Computed values

At the HSE06 level, CuCdAlS3 [Cm] (remark: without LO-TO splitting) shows a highest-frequency Γ mode without LO–TO splitting of 473 cm-1. At the PET-OMAD-S+D3(BJ) (machine-learned potential) level, indium(II) sulfide [R-3m] (-3% equibiaxial strain in (0001)) (remark: without LO-TO splitting) shows a highest-frequency Γ mode without LO–TO splitting of 327 cm-1. In experiments on unstrained InS (Pnnm), the highest zone-centre phonon is 317.6 cm⁻¹ (single crystal, 300 K, Raman scattering).